First-principles data

r2SCAN gives BaMn2PAs in I4mm, No. 107 (remark: doubtful) a volume of 19.8 Å³/atom. PBEsol gives NiB in Cmcm a volume of 7.8 Å³/atom. Measurements on it find a volume of 8.02 Å³/atom (diffraction). HSE06 predicts that Zr2Si2TeSe in P4mm, No. 99 ((110) biaxial strain, ε = +1%) has a volume of 20.7 Å³/atom. PBEsol predicts that Ga3AlP4 in P-4m2 (-1.5% biaxial strain in the (001) plane) has a volume of 19.8 Å³/atom. r²SCAN+SOC gives Zr2PdSi2 in C2/m, No. 12 a volume of 17.0 Å³/atom. LDA+U gives CuGa2AsSeS in C2221 a volume of 20.2 Å³/atom. r2SCAN predicts that ordered Cs0.5K0.5H in R3m, No. 160 has a volume of 26.9 Å³/atom. LDA gives NaBaSF in P4/nmm, No. 129 a volume of 21.0 Å³/atom. PBEsol predicts that Ru4NiPdAl4 in Amm2, No. 38 (-0.5% [001] uniaxial strain) has a volume of 13.1 Å³/atom. LDA predicts that PtAl5 in I4/mcm, No. 140 has a volume of 16.5 Å³/atom. rev-vdW-DF2 gives LaTaO4 in Cmc21 (+3% biaxial strain in the (100) plane) a volume of 14.3 Å³/atom. In the lab, unstrained LaTaO4 (Cmc21) shows a volume of 13.70 Å³/atom (diffraction). MACE-MPA-0 (machine-learned potential) predicts that LaSc2O4I in P4/mmm has a volume of 17.8 Å³/atom. PBEsol predicts that GeSn6C in P3m1, No. 156 ((0001) biaxial strain, ε = -1.2%) has a volume of 27.7 Å³/atom. SevenNet-l3i5 (machine-learned potential) gives HfAuMg2 in F-43m, No. 216 a volume of 19.4 Å³/atom. LDA gives Pd2CuSn4 in R-3m, No. 166 a volume of 20.1 Å³/atom. PBEsol gives lanthanum indium oxide in P63/mmc, No. 194 (-2% [11-20] uniaxial strain) a volume of 15.4 Å³/atom. Measurements on unstrained LaInO3 (Pnma) find a volume of 13.97 Å³/atom (295 K, diffraction).